First-principles data

ordered Si0.5Ge0.25Sn0.25 in P3m1, #156 was studied in DFT (PBE), where its cell length a equals 4.092 angstrom, its c lattice constant equals 6.818 angstrom, its density equals 4.157 g/cm^3 and its mean nearest-neighbor separation equals 2.477 angstrom.
Within DFT (r2SCAN), γ-TiAl in P4/mmm is found to have a cell length a of 2.814 angstrom, a c lattice constant of 4.054 angstrom, a density of 3.871 g/cm^3 and a mean nearest-neighbor separation of 2.814 angstrom. In experiments on TiAl (tetragonal P4/mmm), a = 2.826, c = 4.074 Å (phase in multiphase Dy-doped Ti-Al alloy, XRD Rietveld refinement). In experiments on TiAl (γ, tetragonal, P4/mmm), the density is 3.84 g/cm³.
YScN2 in P4/mmm was studied in DFT (PBEsol), where its cell length a equals 3.315 angstrom, its c lattice constant equals 4.674 angstrom, its density equals 5.232 g/cm^3, its mean nearest-neighbor separation equals 2.337 angstrom, its distance from yttrium to the closest atom in its first coordination shell equals 2.337 angstrom and its longest Y bond length in the first coordination shell equals 2.344 angstrom.
InScZnO4 in R3m (+2% biaxial strain in the (0001) plane) was studied in DFT-LDA, where its cell length a equals 3.438 angstrom, its c lattice constant equals 25.62 angstrom, its density equals 5.491 g/cm^3, its mean nearest-neighbor separation equals 2.023 angstrom, its distance from scandium to the closest atom in its first coordination shell equals 1.985 angstrom and its longest Sc bond length in the first coordination shell equals 2.100 angstrom.
Within DFT (r2SCAN), PdSr2O3 in Immm, #71 (+2% uniaxial deformation along [001]) is found to have a cell length a of 3.518 angstrom, a unit-cell parameter b of 3.993 angstrom, a c lattice constant of 13.08 angstrom, a density of 5.957 g/cm^3, a mean nearest-neighbor separation of 2.206 angstrom and a distance from oxygen to the closest atom in its first coordination shell of 1.997 angstrom. When PdSr2O3 (Immm) is measured, a = 3.531 Å (295 K, powder X-ray diffraction, on the paper's own axes). When unstrained PdSr2O3 (Immm) is measured, the density is 6.06 g/cm³ (X-ray density, X-ray powder diffraction).
GaTl2InSe4 in P2/m, #10 ((001) plane strained biaxially by +0.5%) was studied in DFT (PBEsol), where its cell length a equals 6.847 angstrom, its unit-cell parameter b equals 3.931 angstrom, its c lattice constant equals 7.460 angstrom, its density equals 7.519 g/cm^3, its mean nearest-neighbor separation equals 2.799 angstrom and its distance from indium to the closest atom in its first coordination shell equals 2.753 angstrom.
Within DFT (PBE), LuSc2LaO6 in R32, #155 is found to have a cell length a of 5.702 angstrom, a c lattice constant of 13.87 angstrom, a density of 6.377 g/cm^3 and a mean nearest-neighbor separation of 2.127 angstrom.
PbSnO3 in Amm2, #38 ((001) plane strained biaxially by -2.4%) was studied in DFT-LDA, where its cell length a equals 3.928 angstrom, its unit-cell parameter b equals 5.582 angstrom, its c lattice constant equals 5.881 angstrom, its density equals 9.631 g/cm^3, its mean nearest-neighbor separation equals 2.067 angstrom and its distance from oxygen to the closest atom in its first coordination shell equals 1.981 angstrom. Experimentally, unstrained PbSnO3 (phase not stated) has a density of 8.1 g/cm³.
Within DFT (PBE), ZrTaC2 in Pmm2 is found to have a cell length a of 2.895 angstrom, a unit-cell parameter b of 3.150 angstrom, a c lattice constant of 5.516 angstrom, a density of 9.777 g/cm^3, a mean nearest-neighbor separation of 2.281 angstrom and a distance from tantalum to the closest atom in its first coordination shell of 2.232 angstrom.
Mo4SSe4Te3 in P3m1, #156 was studied in PBE+D3(BJ), where its cell length a equals 3.341 angstrom, its c lattice constant equals 26.02 angstrom, its density equals 7.355 g/cm^3, its mean nearest-neighbor separation equals 2.559 angstrom, its distance from sulfur to the closest atom in its first coordination shell equals 2.426 angstrom and its longest S bond length in the first coordination shell equals 2.426 angstrom.
CoHfGe2Si2 in R3m, #160 ((11-20) plane strained biaxially by -1%) was studied in DFT (PBE), where its cell length a equals 3.729 angstrom, its c lattice constant equals 24.02 angstrom, its density equals 7.486 g/cm^3, its mean nearest-neighbor separation equals 2.390 angstrom, its distance from silicon to the closest atom in its first coordination shell equals 2.225 angstrom and its longest Si bond length in the first coordination shell equals 2.717 angstrom.
Within PBE+D3(BJ), litharge (PbO) is found to have a cell length a of 4.037 angstrom, a c lattice constant of 4.965 angstrom, a density of 9.163 g/cm^3 and a mean nearest-neighbor separation of 2.342 angstrom. Experimentally, it has a = 3.976, c = 5.025 Å (tetragonal) and a density of 9.36 g/cm³ (litharge).
Within DFT (PBE), InAl3P2As2 in Pm is found to have a cell length a of 7.003 angstrom, a unit-cell parameter b of 4.045 angstrom, a c lattice constant of 7.023 angstrom, a density of 3.605 g/cm^3, a mean nearest-neighbor separation of 2.447 angstrom and a ∠(a, c) of the conventional cell of 109.4 deg.
Within DFT (PBE), NiCoSSe in P-6m2, #187 is found to have a cell length a of 3.519 angstrom, a c lattice constant of 20.94 angstrom, a density of 6.764 g/cm^3 and a mean nearest-neighbor separation of 2.395 angstrom.
chalcopyrite GaCuSe2 in I-42d, #122 ((001) plane strained biaxially by -1.5%) was studied in DFT-LDA, where its cell length a equals 5.441 angstrom, its c lattice constant equals 11.20 angstrom, its density equals 5.834 g/cm^3, its mean nearest-neighbor separation equals 2.363 angstrom, its distance from selenium to the closest atom in its first coordination shell equals 2.346 angstrom and its longest Se bond length in the first coordination shell equals 2.413 angstrom. In experiments on unstrained GaCuSe2 (chalcopyrite, I-42d), a = 5.614, c = 11.022 Å (X-ray diffraction) and the density is 5.56 g/cm³.
TiZrBa2O6 in Fm-3m, #225 (pressure: 20 GPa) was studied in DFT (PBE), where its cell length a equals 7.984 angstrom, its density equals 6.652 g/cm^3, its mean nearest-neighbor separation equals 2.126 angstrom, its distance from titanium to the closest atom in its first coordination shell equals 1.937 angstrom, its longest Ti bond length in the first coordination shell equals 1.937 angstrom and its ΔV/V0 equals -9.717 %.